{"formula": "monoclinic SnBe₂Ag₂S₅", "sg": "C2, monoclinic", "xc": "r2SCAN+rVV10", "volume [Å³/atom]": 19.3}
{"formula": "monoclinic Ga₂Mg₂O₅", "sg": "P2₁/m, monoclinic", "xc": "DFT (r2SCAN)", "volume [Å³/atom]": 10.0}
{"formula": "tetragonal Cr₂SmSi₂", "sg": "I4/mmm, tetragonal", "xc": "DFT (r2SCAN)", "volume [Å³/atom]": 17.5}
{"formula": "tetragonal MnLiSe₂", "sg": "I4₁/amd, tetragonal", "xc": "DFT (r2SCAN)", "volume [Å³/atom]": 19.0}
{"formula": "monoclinic VSrO₃F", "sg": "Pm, monoclinic", "xc": "DFT (r2SCAN)", "volume [Å³/atom]": 15.1}
{"formula": "tetragonal Fe₁₀ZnLi₉Se₁₂S₈", "sg": "I-4, tetragonal", "xc": "r2SCAN+rVV10", "volume [Å³/atom]": 21.2}
{"formula": "monoclinic Cr₃Zr₂Si₅", "sg": "C2/c, monoclinic", "xc": "DFT (r2SCAN)", "volume [Å³/atom]": 14.6}
{"formula": "monoclinic HgMg₄O₅", "sg": "C2/m, monoclinic", "xc": "r2SCAN+rVV10", "volume [Å³/atom]": 10.6}
{"formula": "orthorhombic Mn₂Y₂O₅", "sg": "Pnma, orthorhombic", "xc": "hybrid DFT (HSE06)", "volume [Å³/atom]": 13.9}
{"formula": "zinc-blende cobaltous oxide", "experimental value": "CoO (Fm-3m): volume 9.65 Å³/atom (diffraction)", "xc": "DFT (r2SCAN)", "volume [Å³/atom]": 11.4}
{"formula": "tetragonal Ge₂SiP₄", "sg": "I-42m, tetragonal", "xc": "r2SCAN+rVV10", "volume [Å³/atom]": 19.9}
{"formula": "rhombohedral magnesium orthotellurate", "sg": "R3, rhombohedral", "xc": "r2SCAN+rVV10", "volume [Å³/atom]": 10.5}